First-principles data

(10-10) MnCoGe surface (No. 189), thickness t = 15.8 Å by MACE-MPA-0 (machine-learned potential) → surface energy σ 1.73 J/m2
Pt2Pd3 (No. 139), neutral Pd vacancy (next to 8 Pd and 4 Pt), Pd-rich case, periodic cell with 25 atoms by DFT-PBEsol → formation energy E_f 1.39 eV
ordered In0.25Ga0.75Se0.875S0.125 (No. 8) by HSE06+D3 → unit-cell edge length a 20.02 Å, cell parameter along the b axis 3.799 Å, cell length c 13.21 Å, calculated density 4.913 g/cm³, mean distance to the closest neighbouring atom 2.461 Å, lattice parameter β (conventional cell) 124.0 °
Nb12TaMo3 (No. 38) by PET-OMAD-S (machine-learned potential) → compression modulus 167 GPa
Sr2Au3Ga6 (No. 157), neutral Au vacancy, 33-site supercell, all Δμ = 0 relative to the elemental phases by DFT-r2SCAN → formation energy E_f 1.42 eV
(11-20) MgPbSnS3 surface (No. 156), thickness t = 5.9 Å by DFT-r2SCAN (remark: doubtful: it includes the strain energy of another functional's geometry) → surface energy σ 0.50 J/m2
LaCu4Al8 (No. 12), Cd-on-Al substitution (14-fold site), 1 in every 16 substituted by mBEEF → DOS near EF (about ±0.4 eV) 0.263 states/eV per atom
double perovskite Y2CoMnO6 by DFT-r2SCAN → maximum atom-resolved spin moment 2.762 μ_B
BaAgIn6 (No. 123), neutral Ba antisite on the In site (next to 2 Ag and 3 In), 32-site supercell, all Δμ = 0 relative to the elemental phases by DFT-r2SCAN → formation energy E_f 0.83 eV
ordered Ga0.5Al0.5As (No. 6), neutral As self-interstitial, 48-atom supercell by DFT-r2SCAN → M_tot per cell 1 μ_B, maximum atom-resolved spin moment 0.181 μ_B
Ti5Ru6Zn (No. 71), neutral Ru vacancy (next to 6 Ru, 6 Ti and 2 Zn), 24-atom supercell by DFT-r2SCAN → DOS near EF (about ±0.4 eV) 0.475 states/eV per atom
(10-11) trigonal Li2ZrF6 surface, thickness t = 9.5 Å by DFT-PBEsol → surface energy σ 0.36 J/m2
CuNbSe3 (No. 148) by DFT-PBEsol → DOS near EF (about ±0.4 eV) 0.482 states/eV per atom
Fe3Pt2Pd2Ni3 (P4mm) by PBEsol+DMFT → largest local d moment surviving at long times in the paramagnet 2.752 μ_B, max. instantaneous d moment 2.915 μ_B
CaMgBi (No. 139) by DFT-r2SCAN → enthalpy of formation -0.72 eV/atom
Ni3Al (P63/mmc), neutral Ni vacancy, 24-atom cell, Ni-rich by DFT-PBEsol → formation energy E_f 1.64 eV
(110) MgTiIrAl surface (No. 216), thickness t = 4.4 Å by HSE12 → calculated direct band gap 0.677 eV
YbMnSb2 (P4/nmm), Fe substituting for Mn, 1 in 8 by BEEF-vdW (remark: doubtful: the pseudopotential, basis or grid may have caused an error; 4f moments left out) → M_tot per cell 1.45 μ_B, maximum atom-resolved spin moment 3.584 μ_B
Pb4Hf2Ti2SeO11 (No. 1), mid pair by DFT-PBEsol → energy change ΔE on forming the pair from isolated defects -1.040 eV
Ti5VPb2O (No. 8) by DFT-PBEsol → DOS near EF (about ±0.4 eV) 0.916 states/eV per atom, ΔH_mix relative to Ti6Pb2O (P-3m1) and V6Pb2O (P-3m1) -4.089 meV per atom
(100) SrCaGe surface (No. 129), thickness t = 17.1 Å by GW (G0W0@r2SCAN) → calculated direct band gap 0.820 eV
InGaP2 (R-3m), neutral P vacancy (next to 1 P), 32-atom cell by BEEF-vdW → calculated HOMO-LUMO gap 0.000 eV
Ti2Au2C (R-3m), (10-11) surface, 10.5 Å film by HISS → DOS near EF (about ±0.2 eV) 0.389 states/eV per atom
TlNbOF4 (C2), Zr substituting for Nb, 1 in 4 by SOGGA (remark: doubtful) → M_tot per cell 0.160 μ_B, maximum atom-resolved spin moment 0.066 μ_B
fergusonite-type YVO4, Ag-on-vanadium substitution, 1 in every 4 substituted by r2SCAN0 → calculated HOMO-LUMO gap 2.500 eV
InGaZnO4 (R3m), Co substituting for In, 1 in 4 by DFT-HSE06 → unit-cell edge length a 3.261 Å, cell length c 25.63 Å, mean dopant–neighbour distance over the 6 closest atoms 1.982 Å, change in cell volume per atom -3.571 %
Cs2GeAs2 (No. 72), neutral Cs vacancy, 30-site supercell, all Δμ = 0 relative to the elemental phases by DFT-r2SCAN → formation energy E_f 2.13 eV
(110) SrZrPd2 surface (No. 123), thickness t = 9.6 Å by DFT-HSE06 → work function 2.92 eV
(100) CsRbCaCl4 surface (No. 107), thickness t = 5.3 Å by vdW-DF-C09 → conduction band minimum below the vacuum level 0.65 eV
LaNi4Si2 (I4/mcm) by HSEsol → calculated band-gap energy 0.00 eV
Ruddlesden-Popper Sr2TiO4 (I4/mmm), Fe substituting for Ti, 1 in 5 by DFT-r2SCAN (remark: doubtful) → calculated maximum bandgap in the neighbourhood of the Fermi energy 1.028 eV [expt.: Sr2TiO4 (I4/mmm): optical gap = 3.46 eV (from a Tauc plot for an indirect gap, at an unstated temperature, by diffuse reflectance, on a powder)]
ordered Sn0.5Ge0.25Si0.25 (No. 187), neutral Sn vacancy (next to 3 Ge and 1 Sn), 32-site supercell, all Δμ = 0 relative to the elemental phases by r2SCAN+rVV10 (remark: doubtful: it includes the strain energy of another functional's geometry) → formation energy E_f 2.84 eV